a learned potential, at 300 K with vibrations, on a structure that the potential relaxed and DFT didn't gives LaNiAsN (space group P4/nmm) a MLIP atomic volume at 300 K with phonon contributions of 15.89 Å³ per atom.
a learned potential, at 300 K with vibrations, on a structure that the potential relaxed and DFT didn't gives orthorhombic intermetallic Pd5Ga3 (space group Cmmm, no. 65) a MLIP atomic volume at 300 K with phonon contributions of 14.49 Å³ per atom. Measurements on Pd5Ga3 (Pbam) find a volume of 14.35 Å³/atom (diffraction).
a learned potential, at 300 K with vibrations, on a structure that the potential relaxed and DFT didn't predicts that tetragonal PdGe3P4 (space group I-42m, no. 121) has a MLIP atomic volume at 300 K with phonon contributions of 19.76 Å³ per atom.